r2SCAN+rVV10 run on K2NaGaP2 in Ibam finished: volume = 24.9 Å³/atom; vs measured: volume 25.56 Å³/atom (diffraction)
r2SCAN run on MnMoO4 in I41/a finished: energy of formation = -2.11 eV/atom; vs measured: MnMoO4 (C2/m): formation enthalpy -284.8 kcal/mol (298 K, solution calorimetry)
r2SCAN run on NaSi₂BO₆ in I4̄ finished: volume = 11.7 Å³/atom
r2SCAN run on CrLaOS in P4/nmm finished: volume = 17.8 Å³/atom